Calculated properties

crystal & space group & system & theory & remark & result & measured \\
\hline
SrLaAgS2Te & Cmcm & neutral S interstitial, 36-atom cell & DD-PBE0 & - & calculated maximum bandgap in the neighbourhood of the Fermi energy 2.265 eV; calculated HOMO-LUMO energy gap ΔEHL 2.265 eV & - \\
HfGeO4 & I41/a & Ir substituting for Hf, 1 in 10 & hybrid DFT (HSE06) & - & calculated maximum bandgap in the neighbourhood of the Fermi energy 2.172 eV; calculated HOMO-LUMO energy gap ΔEHL 2.050 eV; cell spin magnetic moment 1 μ_B; max. atomic spin moment ms 0.601 μ_B & - \\
Si5C3 & No. 121 & Sb-for-Si substitution (4-fold site), x_Sb = 2.5% & DFT (r2SCAN) & - & calculated maximum bandgap in the neighbourhood of the Fermi energy 0.216 eV; calculated HOMO-LUMO energy gap ΔEHL 0.000 eV & - \\
AgBC4N4 (silver tetracyanoborate) & No. 215 & - & MS0 & - & calculated maximum bandgap in the neighbourhood of the Fermi energy 4.658 eV; calculated HOMO-LUMO energy gap ΔEHL 4.658 eV & - \\
Cu2GaAlO4 & No. 51 & neutral antisite Cu on the Ga sublattice, 32-atom simulation cell & M08-HX & doubtful & calculated maximum bandgap in the neighbourhood of the Fermi energy 3.256 eV; calculated HOMO-LUMO energy gap ΔEHL 3.256 eV & undoped CuAl0.5Ga0.5O2 (alloy, R-3m): band gap = 2.84 eV (optical absorption) \\
MgPb2SnTe4 & No. 10 & neutral Mg self-interstitial, 32-atom simulation cell & hybrid DFT (HSE06) & - & calculated maximum bandgap in the neighbourhood of the Fermi energy 0.417 eV; calculated HOMO-LUMO energy gap ΔEHL 0.000 eV & - \\
orthorhombic strontium stannate & No. 62 & Mg-for-Sr substitution, substituted fraction x = 1/8 & hybrid DFT (HSE06) & - & calculated maximum bandgap in the neighbourhood of the Fermi energy 3.566 eV; calculated HOMO-LUMO energy gap ΔEHL 3.566 eV & undoped SrSnO3 (Pnma): band gap = 4.1 eV \\
TaRuFeAl & No. 216 & Os-for-Fe substitution, substituted fraction x = 1/8 & hybrid DFT (HSE06) & - & calculated maximum bandgap in the neighbourhood of the Fermi energy 1.065 eV; calculated HOMO-LUMO energy gap ΔEHL 1.065 eV & - \\
tetragonal scheelite BVO & - & Zr-for-Bi substitution, substituted fraction x = 1/4 & hybrid DFT (HSE06) & doubtful & calculated maximum bandgap in the neighbourhood of the Fermi energy 1.800 eV & - \\
Pb2SnBr6 & No. 166 & - & vdW-DF-cx & - & calculated maximum bandgap in the neighbourhood of the Fermi energy 2.054 eV; calculated HOMO-LUMO energy gap ΔEHL 2.054 eV & - \\
Na2PbMnCl6 & No. 146 & - & hybrid DFT (HSE06) & - & calculated maximum bandgap in the neighbourhood of the Fermi energy 4.521 eV; calculated HOMO-LUMO energy gap ΔEHL 4.521 eV; max. atomic spin moment ms 4.630 μ_B & - \\
zircon-type yttrium orthovanadate & - & Ta-for-vanadium substitution, x_Ta = 16.7% & HSE12s & - & calculated maximum bandgap in the neighbourhood of the Fermi energy 4.956 eV; calculated HOMO-LUMO energy gap ΔEHL 4.956 eV & undoped YVO4 (I41/amd): band gap = 3.8 eV \\
LiLaC2O6 & C2/c & neutral O interstitial, 40-atom cell & r²SCAN+rVV10 & - & calculated maximum bandgap in the neighbourhood of the Fermi energy 4.902 eV; calculated HOMO-LUMO energy gap ΔEHL 4.902 eV & - \\
Cu2HgSiS3Te & No. 8 & - & hybrid DFT (HSE06) & - & calculated maximum bandgap in the neighbourhood of the Fermi energy 1.242 eV; calculated HOMO-LUMO energy gap ΔEHL 1.242 eV & - \\
δ-gallium selenide & - & - & DFT (LDA) & - & calculated maximum bandgap in the neighbourhood of the Fermi energy 0.707 eV; calculated HOMO-LUMO energy gap ΔEHL 0.707 eV & GaSe (P63mc): band gap = 2.3 eV (film, 3 layers, 77 K, scanning tunnelling spectroscopy) \\
CN & Pnnm & Cl substituting for N, 1 in 16 & DSH & - & calculated maximum bandgap in the neighbourhood of the Fermi energy 1.975 eV; calculated HOMO-LUMO energy gap ΔEHL 1.975 eV & - \\
thortveitite-type scandium pyrogermanate & - & Er-for-Sc substitution, substituted fraction x = 1/6 & hybrid DFT (HSE06) & doubtful & calculated maximum bandgap in the neighbourhood of the Fermi energy 6.058 eV & - \\
Sr2AlNbO6 & Fm-3m & Ru substituting for Al, 1 in 4 & TM & - & calculated maximum bandgap in the neighbourhood of the Fermi energy 1.469 eV; calculated HOMO-LUMO energy gap ΔEHL 0.000 eV & - \\
HfGe4SiN8 & No. 160 & P-for-N substitution (next to 1 Si), substituted fraction x = 1/32 & hybrid DFT (HSE06) & - & calculated maximum bandgap in the neighbourhood of the Fermi energy 1.448 eV; calculated HOMO-LUMO energy gap ΔEHL 1.448 eV & - \\
MnRh2S4 & No. 141 & Pt-for-Rh substitution, substituted fraction x = 1/8 & DFT (LDA) & - & calculated maximum bandgap in the neighbourhood of the Fermi energy 0.332 eV; calculated HOMO-LUMO energy gap ΔEHL 0.000 eV & - \\
In5Al2Sb7 & No. 1 & - & hybrid DFT (HSE06) & - & calculated maximum bandgap in the neighbourhood of the Fermi energy 0.855 eV; calculated HOMO-LUMO energy gap ΔEHL 0.855 eV & - \\
In3Ga2AlSb6 & P-4m2 & B substituting for Ga, 1 in 4 & PBEsol0 & - & calculated maximum bandgap in the neighbourhood of the Fermi energy 0.911 eV; calculated HOMO-LUMO energy gap ΔEHL 0.911 eV & - \\
Hg3Te2Cl2 & I213 & - & GW (G0W0 from r²SCAN) & - & calculated maximum bandgap in the neighbourhood of the Fermi energy 3.131 eV; calculated HOMO-LUMO energy gap ΔEHL 3.131 eV & band gap = 2.63 eV (295 K, absorption edge) \\
half-Heusler NbIrGe & - & - & r²SCAN+D3(BJ) & - & calculated maximum bandgap in the neighbourhood of the Fermi energy 0.844 eV; calculated HOMO-LUMO energy gap ΔEHL 0.844 eV & - \\